We ran DFT (r2SCAN) on MnCu4Sn in Cm and found that its D(E) averaged from about 0.4 eV below to about 0.4 eV above EF is 0.196 states/eV per atom and its largest on-site spin moment is 4.325 Bohr magnetons. Experiment gives MnCu4Sn (F-43m) an ordered moment of 4.7 μB (for Mn, at 22 K, by neutron diffraction).

We ran DFT-PBEsol on ordered Li2S0.5Se0.5 in P4/mmm, tetragonal and found that its V/N is 16.6 Å3/atom.

We ran SevenNet-l3i5 (machine-learned potential) on ordered TiTe2.5Se0.5 in Pm, monoclinic (remark: doubtful: it includes the strain energy of another functional's geometry) and found that its E_f is -0.56 eV atom⁻¹.

When MgBeZn2O4(100) in I-42m, tetragonal (t_film = 8.8 Å) is calculated with hybrid DFT (HSE06), the ionisation energy is 7.08 eV.

We ran optB86b-vdW on a two-dimensional structure of ordered W0.2Mo0.8S0.8Se1.2 (remark: doubtful) and found that its E_vac − E_CBM is 4.12 eV.

When a slab model of the (001) surface of NiGaO3 (~9 Å thick ({0001} of the parent hexagonal lattice), outermost Ga replaced by In) is calculated with SCAN+rVV10, the E_vac − E_CBM is 4.12 eV.

We ran DFT (r2SCAN) on the (100) surface of Sn2GeSiO8 in Imm2 (9.7 Å film) and found that its surface energy γ is 1.09 J/m2.

When the (010) surface of Na4TlI5 in Immm (13.2 Å film) is calculated with DFT-PBEsol, the surface energy γ is 0.09 J/m2.

When La3RhPt2Sn3(10-10) in P-62m, hexagonal (t_film = 13.1 Å) is calculated with PET-MAD-S 1.6 (machine-learned potential), the surface energy γ is 1.10 J/m2.

When La6SbTe3S2(010) in C2/m, monoclinic (t_film = 19.6 Å) is calculated with DFT (r2SCAN), the surface energy γ is 0.89 J/m2.

When B2AlIn5Sb4As4 in Imm2 is calculated with DFT-PBEsol, the E_f is 0.10 eV atom⁻¹.

When Si-site Pb (PbSi) in dizirconium silicide in I4/mcm, tetragonal (1 in every 8 substituted) is calculated with hybrid DFT (HSE06), the substitution energy is 2.16 eV.

When ordered Ge2.5Si1.5C(100) in Imm2, orthorhombic (t_film = 5.4 Å) is calculated with DFT (LDA) (remark: doubtful: the cells may differ in a second way, such as a distortion that only some of them made, so their differences needn't come from the stated change), the work function Φ is 4.75 eV.

When IrNiCu2(110) in P4mm, tetragonal (t_film = 7.4 Å) is calculated with DFT (LDA), the D(E) averaged from about 0.2 eV below to about 0.2 eV above EF is 1.064 states/eV per atom.

When N-site P (PN) in Nb2WCN2 in P-6m2, hexagonal (1 in every 8 substituted) is calculated with r2SCAN+SOC, the D(E) averaged from about 0.4 eV below to about 0.4 eV above EF is 0.230 states/eV per atom.

When Nb3CN2 in Immm, orthorhombic is calculated with DFT (r2SCAN), the lattice parameter along the a axis is 3.127 Å, the b-axis length is 4.409 Å, the c-axis lattice parameter is 9.560 Å, the calculated density is 8.033 g/cm^3, the mean nearest-neighbour distance is 2.173 Å and the smallest interatomic separation is 2.135 Å.